Calculated properties

Sr2Cd2SbAsF2 (space group R3m) | r²SCAN+rVV10 | bulk elastic modulus: 53 GPa
Zr<sub>3</sub>P (space group P4<sub>2</sub>/n) | r2SCAN | bulk elastic modulus: 129 GPa
Hf<sub>2</sub>InB (space group P6<sub>3</sub>/mmc) | r2SCAN | bulk elastic modulus: 109 GPa
NbP (space group P-6m2) | r2SCAN | bulk elastic modulus: 192 GPa; vs measured: NbP (I41md): bulk modulus 207 GPa (synchrotron XRD in a diamond anvil cell)
TiV<sub>2</sub>C (space group P4/nmm) | r2SCAN | bulk elastic modulus: 188 GPa
MnTi<sub>3</sub>N<sub>4</sub> (space group R-3m) | r2SCAN | bulk elastic modulus: 247 GPa
V<sub>5</sub>B<sub>6</sub> (space group Pmma) | r2SCAN | bulk elastic modulus: 290 GPa
Ni<sub>3</sub>InSn (space group R-3m) | r2SCAN | bulk elastic modulus: 125 GPa